Cs4ICl3 [P4/mmm] | r2SCAN+rVV10 | mean atomic volume 37 Å³ per atom
Nd6La13O28 [P-3m1] | r2SCAN | elastic shear modulus 33 GPa | Young's modulus 91 GPa
Al2CuLiS4 [P2_1] | r2SCAN | conduction-band density of states effective mass 0.34 m_e | hole density-of-states effective mass 2.44 m_e | minimum interband spacing to the next-higher band over near-edge electron states 0.14 eV | lightest principal electron mass 0.31 m_e | effective electron mass mn* in the direction of largest mass 0.38 m_e | splitting between the spin-up and spin-down conduction band minima 0.00 eV
Zr3C2 [P-3m1] | r2SCAN+rVV10 | mean atomic volume 16 Å³ per atom
CsLiMg4B10F40 [P-1] | r2SCAN | ρ 2.08 g/cm^3 | energy above the convex hull of competing phases 5 meV atom⁻¹ | cohesive energy 5.17 eV/atom
Zn2Bi2Sb4Te4Se2S5 [P-3m1] | r2SCAN+rVV10 | mean atomic volume 27 Å³ per atom
AuPtCo2Ta3 [Cmmm], (010) face | r2SCAN | surface energy γ 1.7 J/m2
ZnV2O6 [C2/m] | DD-RSH-CAM with spin-orbit coupling | theoretical VBM–CBM gap 5.7 eV [measured: band gap = 2.09 eV (powder, diffuse reflectance)]